DFT results

Task: estimate the DFT (LDA) result for the (001) surface of δ′-Ti2N in I41/amd (11.1 Å film).
Answer: surface energy 2.37 J/m²

Q: What does MACE-MPA-0 (machine-learned potential) give for rhombohedral Co4Ag3Pd intermetallic in R-3m, #166?
A: The volume is 14.3 Å³ per atom.

Q: What does SevenNet-l3i5 (machine-learned potential) give for a neutral zinc monovacancy (VZn) (site 1 of 4) in rhombohedral magnesium zinc oxide (MgZn4O5) in R3m, #160 (supercell size: 30 atoms, reference: pure elements)?
A: The formation energy is 5.22 eV.

Q: What does PBE+D3(BJ) give for hexagonal WSeTe in P-6m2, #187?
A: The theoretical widest gap near the Fermi level is 0.735 eV and the theoretical gap between filled and empty levels is 0.735 eV.

Task: estimate the DFT-PBEsol result for hexagonal SiC in P63/mmc, #194.
Answer: lattice constant a 2.852 Å, lattice constant c 4.733 Å, density 3.995 g/cm³, mean distance to the nearest neighbour 2.027 Å and shortest distance between two atoms 2.027 Å
In experiments on SiC (mixed 4H and 6H, P63mc), the density is 3.21 g/cm³ (ceramic, sintered with 1.5 wt% C added, about 0.6 wt% O in powder).

Task: estimate the PET-OMat-S (machine-learned potential) result for trigonal lithium zinc silicide (Li2ZnSi3) in P3m1, #156 (remark: without LO-TO splitting).
Answer: highest zone-center phonon frequency 363 cm⁻¹

Q: What does DFT-PBEsol give for D024 Pd3Hf?
A: The formation energy is -0.90 eV per atom.
Experimentally, Pd3Hf (P63/mmc) has a formation enthalpy of -354 kJ/mol.

Q: What does DFT-PBEsol give for a neutral antimony antisite on the sodium site (SbNa) (site 2 of 2) in hexagonal sodium mercury antimonide (Na6HgSb) in P-6m2, #187 (24 atoms per supercell)?
A: The density of states within about 0.4 eV of the Fermi level is 0.308 states/eV per atom.

Task: estimate the DFT-PBE result for monoclinic ZrHfY4Si2O14 in Cm, #8 (remark: doubtful: it includes the strain energy of another functional's geometry).
Answer: formation energy -3.35 eV per atom

Task: estimate the DFT-PBEsol result for the (001) surface plane of monoclinic MnFe2Ni3 intermetallic in P2/m, #10 (18.2 Å thick).
Answer: work function 5.02 eV

Q: What does DFT-PBEsol give for cubic Cd4TeSe3 in P-43m, #215?
A: The shear modulus (Hill average) is 14.69 GPa, the Young's modulus (Hill average) is 40.06 GPa, the highest zone-centre vibration of the computed cell is 177.4 cm⁻¹, the energy of mixing from CdTe and CdSe in the F-43m structure is 10.59 meV/atom, the Poisson's ratio (Hill average) is 0.364 and the longitudinal speed of sound in a polycrystal is 3.471 km/s.

Task: estimate the DFT-PBEsol result for the (110) surface plane of fcc Rh (10.7 Å thick).
Answer: surface energy 2.83 J/m²

Task: estimate the DFT-PBEsol result for a neutral titanium antisite on the silicon site (TiSi) (site 6 of 8) in monoclinic hafnium titanium tantalum silicide (HfTi2TaSi8) in Pm, #6 (supercell size: 24 atoms, reference: pure elements).
Answer: formation energy 0.34 eV

Q: What does DFT (LDA) give for a sheet of CrI3 in P3112 (1 layer)?
A: The net magnetic moment is 0.75 μB per atom.

Q: What does DFT (LDA) give for tetragonal CuBiSeO in P4/nmm, #129?
A: The lattice constant a is 3.865 Å and the lattice constant c is 8.824 Å.
In the lab, it shows a = 3.922, c = 8.916 Å (ZrCuSiAs-type tetragonal, ceramic, 300 K, XRD Rietveld refinement).

Task: estimate the PET-MAD-S 1.6 (machine-learned potential) result for a neutral silicon monovacancy (VSi) in tetragonal yttrium ruthenium silicide (YRu2Si2) in I4/mmm, #139 (supercell size: 25 atoms, reference: pure elements).
Answer: formation energy 4.57 eV